{"compound": "Lu2 O7 Si2", "space_group": "P21/c, No. 14", "system": "neutral missing O atom (site 3 of 4), 44-site supercell", "method": "DFT-HSE06", "mean outward shift of the defect site's first shell of neighbours [Å]": -0.019, "largest shift of a host atom [Å]": 0.661}
{"compound": "CsZnInCl6", "space_group": "P312", "system": "neutral Cl vacancy, 27-atom cell, from the pure elements", "method": "DFT-r2SCAN", "remark": "doubtful: it includes the strain energy of another functional's geometry", "defect formation energy [eV]": 2.94}
{"compound": "Fe3 Ga1", "space_group": "I4/mmm, No. 139", "method": "DFT (LDA)", "density of states within about 0.4 eV of the Fermi level [states/eV per atom]": 1.132, "spin polarisation near the Fermi level [%]": -11.30, "largest spin moment on one atom [μB]": 2.294, "experiment": "Fe3 Ga1 (Fm-3m): ordered moment 2.5 μB (for Fe)"}
{"compound": "Ag1 Cu3", "space_group": "P4/mmm, No. 123", "system": "(110) surface plane, film 5.7 angstroms in thickness", "method": "DFT-HSE06", "remark": "doubtful: it includes the strain energy of another functional's geometry", "surface energy [J/m²]": 1.17}
{"compound": "As1 Ca2 Mg1 P1", "space_group": "Cmc21, No. 36", "system": "neutral missing As atom, 30-site supercell", "method": "DFT (LDA)", "remark": "doubtful: a missing or small moment may come from starting with too little spin, or none", "net spin moment of the cell [μB]": 0.000, "largest spin moment on one atom [μB]": 0.000}
{"compound": "Al1 Cu7", "space_group": "Fm-3m, No. 225", "system": "Pb at the Al position, sublattice concentration 1/4", "method": "DFT-r2SCAN", "density of states within about 0.4 eV of the Fermi level [states/eV per atom]": 0.277}
{"compound": "Mo1 Nb1 S8 W2", "space_group": "Imm2, No. 44", "system": "Bi at the W position, sublattice concentration 1/4", "method": "r2SCAN+D3(BJ)", "lattice constant a [Å]": 3.320, "lattice constant b [Å]": 24.14, "lattice constant c [Å]": 5.755, "mean distance from the doped site to its 6 nearest neighbours [Å]": 2.632, "change in volume per atom [%]": 5.623}
{"compound": "Cu2Ru10Ir15Co9", "space_group": "P31m", "system": "middle pair", "method": "r2SCAN+rVV10", "remark": "doubtful: it includes the strain energy of another functional's geometry", "interaction energy of the pair (negative for attraction) [eV]": 0.007}
{"compound": "Al3 As1 Sb2", "space_group": "I-4m2, No. 119", "method": "SCAN+rVV10", "theoretical widest gap near the Fermi level [eV]": 1.189, "theoretical gap between filled and empty levels [eV]": 1.189}
{"compound": "WSe2", "space_group": "P-6m2", "system": "neutral W vacancy (site 1 of 3), 36-atom cell", "method": "r2SCAN+rVV10", "mean outward shift of the defect site's first shell of neighbours [Å]": 0.007, "largest shift of a host atom [Å]": 0.067}
{"compound": "Mg3Pt12Ag", "space_group": "P4/mmm", "system": "neutral Pt vacancy (site 2 of 5), 32-atom cell", "method": "HISS", "density of states within about 0.4 eV of the Fermi level [states/eV per atom]": 0.560}
{"compound": "Au4Cu3", "space_group": "I4/mmm", "method": "PET-OMat-S (machine-learned potential)", "elastic constant C44 [GPa]": 49.18, "Poisson's ratio (Hill average)": 0.426, "longitudinal speed of sound in a polycrystal [km/s]": 3.283, "transverse speed of sound in a polycrystal [km/s]": 1.180, "elastic Debye temperature [K]": 160.6}
{"compound": "Ni3 Rh4 Sn1", "space_group": "I4/mmm, No. 139", "method": "DFT-PBEsol", "lattice constant a [Å]": 3.826, "lattice constant c [Å]": 14.32, "density [g/cm³]": 11.19, "mean distance to the nearest neighbour [Å]": 2.570, "mean distance from Sn to its 12 nearest neighbours [Å]": 2.702}
{"compound": "CdHg3Ge2Te8", "space_group": "C2", "method": "DFT-r2SCAN", "mean electron mass [electron masses]": 0.11}
{"compound": "Mo1 Ni1 Ti2", "space_group": "P4/mmm, No. 123", "method": "SevenNet-l3i5 (machine-learned potential)", "energy of formation [eV per atom]": -0.37}
{"compound": "Bi1 Se3 Sn1", "space_group": "R-3, No. 148", "method": "r2SCAN0", "theoretical band gap [eV]": 1.33}
{"compound": "Ba1 Sr2 Zn1", "space_group": "P4/mmm, No. 123", "system": "(110) surface plane, film 8.4 angstroms in thickness", "method": "DFT-HSE06", "work function [eV]": 2.49}
{"compound": "Hf4 Rh3 Ru1", "space_group": "I4/mmm, No. 139", "method": "PET-MAD-S 1.6 (machine-learned potential)", "energy of formation [eV per atom]": -0.88}
{"compound": "Ba1 Bi2 O6", "space_group": "Fddd, No. 70", "system": "(010) surface plane, film 6.1 angstroms in thickness", "method": "DFT-PBEsol", "electron affinity [eV]": 5.03}
{"compound": "ordered MgHf0.5Zr0.5Rh2", "space_group": "P4/mmm, No. 123", "system": "neutral missing Rh atom, 32-site supercell", "method": "HSEsol", "density of states within about 0.4 eV of the Fermi level [states/eV per atom]": 0.297}
{"compound": "Bi1 Li1 Na2 O4", "space_group": "Fmmm, No. 69", "method": "mBJ", "median energy of the optical transitions [eV]": 6.580}
{"compound": "Cs2 F5 O1 V1", "space_group": "I4mm, No. 107", "method": "N12-SX", "theoretical band gap [eV]": 4.82}
{"compound": "Cl1 H2 La1", "system": "2D sheet", "method": "DFT-PBEsol", "electron affinity [eV]": 3.90}
{"compound": "Cu1 Ni1 Zr2", "space_group": "P21/m, No. 11", "system": "(010) surface plane, film 8.3 angstroms in thickness", "method": "BLYP", "remark": "doubtful: it includes the strain energy of another functional's geometry", "surface energy [J/m²]": 1.56}
{"compound": "Cr1 Ga1 Pt6", "space_group": "P4/mmm, No. 123", "system": "Al at the Ga position, sublattice concentration 1/4", "method": "DFT-r2SCAN", "lattice constant a [Å]": 3.906, "lattice constant c [Å]": 7.790, "mean distance from the doped site to its 12 nearest neighbours [Å]": 2.748, "change in volume per atom [%]": -0.166}
{"compound": "chalcopyrite CdGeP2", "space_group": "I-42d, No. 122", "system": "Fe at the Cd position, sublattice concentration 1/8", "method": "r2SCAN+rVV10", "net spin moment of the cell [μB]": 4, "largest spin moment on one atom [μB]": 3.253}
{"compound": "Bi1 In2 Ni1 Pd1", "space_group": "P3m1, No. 156", "system": "(11-20) surface plane, film 4.5 angstroms in thickness", "method": "DFT-HSE06", "density of states within about 0.2 eV of the Fermi level [states/eV per atom]": 0.511}
{"compound": "Al2 Mo2 Ti1", "space_group": "P4/mbm, No. 127", "system": "neutral missing Al atom, relative to the pure elements, supercell of 30 atoms", "method": "PET-OMat-S (machine-learned potential)", "defect formation energy [eV]": 2.89}
{"compound": "Ba7 Ca1 Sr4", "space_group": "P-3m1, No. 164", "method": "DFT-PBEsol", "volume [Å³ per atom]": 54.3}
{"compound": "F1 O1 V1", "space_group": "P41212, No. 92", "system": "(100) surface plane, film 9.2 angstroms in thickness", "method": "DFT-HSE06", "theoretical band gap [eV]": 2.37}
{"compound": "Mo15 Nb1", "space_group": "Pm-3m, No. 221", "system": "neutral B interstitial, 32-site supercell", "method": "DFT-PBEsol", "density of states within about 0.4 eV of the Fermi level [states/eV per atom]": 0.637}
{"compound": "Cl1 Fe1 Li1 Mo1 O4", "space_group": "P21/m, No. 11", "method": "r2SCANh", "theoretical gap between filled and empty levels [eV]": 1.696, "largest spin moment on one atom [μB]": 3.518}